Simulation summary

We ran HSE12 on tetragonal V2MoAu [P4/nmm, tetragonal] and found that its density of states N(E) averaged over approximately E_F ± 0.2 eV is 0.470 states/eV per atom.
We ran MN15 on Ga2Al2As3Sb [Cmm2] and found that its computed band gap E_g is 2.3 eV.
When tetragonal Lu4Ir2AgAuC2 [I4/mmm, tetragonal] is calculated with MACE-MPA-0 (machine-learned potential) (remark: without LO-TO splitting), the top zone-centre optical mode is 905 cm-1.
We ran PBEsol on TaAgZnIn [P4mm] (on the lattice of ZrAgZnIn) and found that its lowest zone-centre optic mode frequency (negative when imaginary) is 67.56 cm-1.
When anatase-type zirconium oxide (biaxial ε_∥ = -1.2%, (110) plane) is calculated with HSE06, the computed band gap E_g is 5.5 eV. Experimentally, unstrained ZrO2 (phase not stated) has a band gap of 5.8 eV (indirect).
When trigonal In3BN3P [P3m1, trigonal] (biaxial ε_∥ = +2%, (11-20) plane) is calculated with HSE06, the E_strained − E_unstrained is 9.717 meV atom⁻¹ and the average of the two in-plane principal stresses (tension taken as positive) is 5.433 GPa.
When monoclinic Ba2SrAu3O6 [C2/m, monoclinic] is calculated with PBEsol, the ΔE_f is -1.4 eV/atom.
We ran r²SCAN+SOC on SrMgAu2 [P4/mmm] (on the lattice of CaMgAu2) and found that its computed band gap E_g is 0.0 eV.
We ran r2SCAN on orthorhombic ordered In0.25Al0.75N [Amm2, orthorhombic] (biaxial ε_∥ = +3%, (001) plane) and found that its E_strained − E_unstrained is 14.76 meV atom⁻¹ and its average of the two in-plane principal stresses (tension taken as positive) is 6.639 GPa.
We ran r2SCAN on orthorhombic ZnInNO [Pmc2_1, orthorhombic] and found that its cell volume per atom is 14 Å³/atom.
When tetragonal Pd5GaP [P4/mmm, tetragonal] is calculated with HSEsol, the density of states N(E) averaged over approximately E_F ± 0.2 eV is 0.109 states/eV per atom.
We ran r²SCAN+D3(BJ) on Be4SO3 [Amm2] (+2% biaxial strain in the (001) plane) (remark: without LO-TO splitting) and found that its top zone-centre optical mode is 905 cm-1.
When tetragonal MgVGe [P4/nmm, tetragonal] (at 4 GPa) is calculated with vdW-DF3-opt1, the density of states N(E) averaged over approximately E_F ± 0.2 eV is 0.506 states/eV per atom.
When tetragonal ScZrLiZn [P4mm, tetragonal] is calculated with MACE-MPA-0 (machine-learned potential) (remark: doubtful: it relaxed to a cell whose proportions differ from the given one's by over 8%; without LO-TO splitting), the top zone-centre optical mode is 343 cm-1.
We ran PBEsol on monoclinic YWN3 [P2_1/m, monoclinic] and found that its Debye temperature (elastic) is 331.1 K.
We ran WC on orthorhombic ordered Ta0.5Nb0.5Co2B2 [Cmmm, orthorhombic] and found that its density of states N(E) averaged over approximately E_F ± 0.4 eV is 0.600 states/eV per atom.
We ran HSE06 on Ca3MgN [Pm-3m] (on the lattice of Sr3MgN) and found that its density of states N(E) averaged over approximately E_F ± 0.2 eV is 0.499 states/eV per atom.
We ran PBEsol on tetragonal LaVO4 (lanthanum orthovanadate) [I4_1/a, tetragonal] (initial structure: I41/a) and found that its VRH shear modulus G is 47.22 GPa, its Young's modulus E in the Hill approximation is 127.0 GPa, its total-energy difference E − E_I41/amd is 25.45 meV atom⁻¹, its isotropic Poisson ratio (VRH) is 0.344 and its polycrystalline P-wave velocity is 6.108 km/s.
When TlCu2InCl6 [R-3] is calculated with vdW-DF-cx, the ΔE_f is -0.9 eV/atom.
We ran r²SCAN+rVV10 on tetragonal Zr2SiAsTe2 [P-4m2, tetragonal] and found that its cell volume per atom is 23 Å³/atom.
We ran r2SCAN on orthorhombic La2Y2O4TeSe [Amm2, orthorhombic] (biaxial ε_∥ = +1%, (001) plane) and found that its largest Y–ligand distance in the first coordination shell is 2.252 angstrom and its strain perpendicular to the (001) plane is -0.623 %.
We ran LDA (VWN) on orthorhombic LaNi4Zn [Cmmm, orthorhombic] (in the unit cell of LaPd4Zn) and found that its density of states N(E) averaged over approximately E_F ± 0.2 eV is 0.859 states/eV per atom.
When LaPd2Al [R-3m] is calculated with LDA, the density of states N(E) averaged over approximately E_F ± 0.2 eV is 0.538 states/eV per atom and the average electron speed at the Fermi level is 5.241 10⁵ m/s.
We ran r2SCAN on elemental silicon-III (under uniaxial strain of +1.2% in the [111] direction) and found that its cell volume per atom is 18 Å³/atom. As measured, unstrained Si (Ia-3) has a volume of 18.26 Å³/atom (diffraction).
When tetragonal BaCaLa2Cu [P4/mmm, tetragonal] is calculated with r2SCAN, the ρλ along the c-axis is 17.05 10⁻¹⁶ Ω m².
When cubic SrLaAgCu [F-43m, cubic] is calculated with PBEsol, the Debye temperature (elastic) is 204.3 K.
When rhombohedral ordered Ga0.75Al0.25P0.25As0.75 [R3m, rhombohedral] is calculated with PET-OMAD-S (machine-learned potential), the cell volume per atom is 22 Å³/atom.
When cubic ordered Mg0.75Zn0.25Se [P-43m, cubic] is calculated with HSE06, the computed smallest valence-to-conduction band gap at the same k-point is 3.228 eV.
We ran r²SCAN+D3(BJ) on GaNbO4 [F-43m] (remark: doubtful) and found that its m_h* (harmonic average over directions) is 3.848 m_0.
We ran HISS on MgRuNiAl [F-43m] and found that its density of states N(E) averaged over approximately E_F ± 0.2 eV is 0.245 states/eV per atom and its average electron speed at the Fermi level is 9.341 10⁵ m/s.
We ran r2SCAN on CaTiPt2Al [I-4m2] and found that its lowest zone-centre optic mode frequency (negative when imaginary) is 105.6 cm-1.
We ran vdW-DF2 on tetragonal ScCu2Si2 [I4/mmm, tetragonal] and found that its ΔE_f is -0.3 eV/atom.